DFT results

1. PrBi2O4Cl (P4/mmm): PBE+U maximum local spin moment 1.906 μB
2. Gd3Cu2Ga7 (No. 166): PBE+U maximum local spin moment 7.000 μB
3. lanthanum gadolinium oxide (LaGdO3) (No. 156): HSE06 maximum local spin moment 6.850 μB
4. Co2Cr3MnO8 (No. 166): r2SCAN maximum local spin moment 3.900 μB
5. strontium nickel molybdate (Sr2NiMoO6) (No. 87): PBE+U maximum local spin moment 1.790 μB; vs measured: ordered moment 1.88 μB (for Ni, 20 K, neutron powder diffraction)
6. Ta3V7Si6 (P-62m): PBE maximum local spin moment 0.000 μB
7. InCrO3 (No. 161), +2% biaxial strain in the (10-10) plane, other dimensions held: PBE maximum local spin moment 2.454 μB, strain energy 9.097 meV/atom, direction-averaged in-plane stress σip (positive for tension) 6.925 GPa; vs measured: InCrO3 (Pnma): ordered moment 2.5 μB (for Cr, at 1.5 K, by neutron diffraction, on a polycrystal)
8. CuMnSbO4 (Pnma): PBE+U maximum local spin moment 4.630 μB
9. MnS2 (Pnnm): HSE06 maximum local spin moment 1.300 μB; vs measured: MnS2 (Pa-3): ordered moment 5 μB (for Mn, 4.2 K)
10. Mo4GaSe4S4 (No. 8): PBEsol maximum local spin moment 0.143 μB
11. ferrous tantalate (FeTa2O6) (No. 136), spins alternating (001) planes: r2SCAN maximum local spin moment 3.664 μB, total energy with respect to the ferromagnetically initialised solution 6.07 meV per Fe atom; vs measured: FeTa2O6 (P42/mnm): ordered moment 4.08 μB (for Fe)
12. EuAg5In (No. 62): PBE+U maximum local spin moment 6.740 μB
13. BiMnO3 (R3): LDA (remark: not the ground state) maximum local spin moment 4.033 μB; vs measured: BiMnO3 (monoclinic perovskite, C2): ordered moment 3.2 μB (for Mn, 20 K, neutron powder diffraction)
14. Ba2VOF6 (No. 9): r2SCAN maximum local spin moment 1.040 μB
15. BiSbCr2O6 (No. 146): r2SCAN maximum local spin moment 2.922 μB
16. KCrS2 (R-3m): LDA (VWN) maximum local spin moment 2.869 μB; vs measured: ordered moment 3.04 μB (powder, for Cr, neutron diffraction)
17. YFeNi3B (No. 191): PBE maximum local spin moment 2.570 μB
18. LuCo7O12 (Immm): r2SCAN maximum local spin moment 1.910 μB
19. La2ScFeO6 (No. 123), at 5 GPa: HSE06 (remark: doubtful) maximum local spin moment 1.833 μB
20. MnSb2F12, two-dimensional structure, +0.75% uniaxial strain in its plane, at right angles to a shortest lattice vector: PBEsol maximum local spin moment 4.140 μB, strain energy 0.081 meV/atom, σ2D (uniaxial, tensile positive) 0.203 N/m
21. MnCdB4H16 (No. 35), on the lattice of MgCdB4H16: HSE06 maximum local spin moment 3.979 μB
22. VAl2F9 (Cmcm): r2SCAN maximum local spin moment 1.840 μB
23. TmCd (No. 221): r2SCAN maximum local spin moment 1.460 μB
24. chromium dichloride (CrCl2) (No. 34): WC maximum local spin moment 3.261 μB; vs measured: CrCl2 (Pnnm): ordered moment 3.68 μB (for Cr, 4.2 K)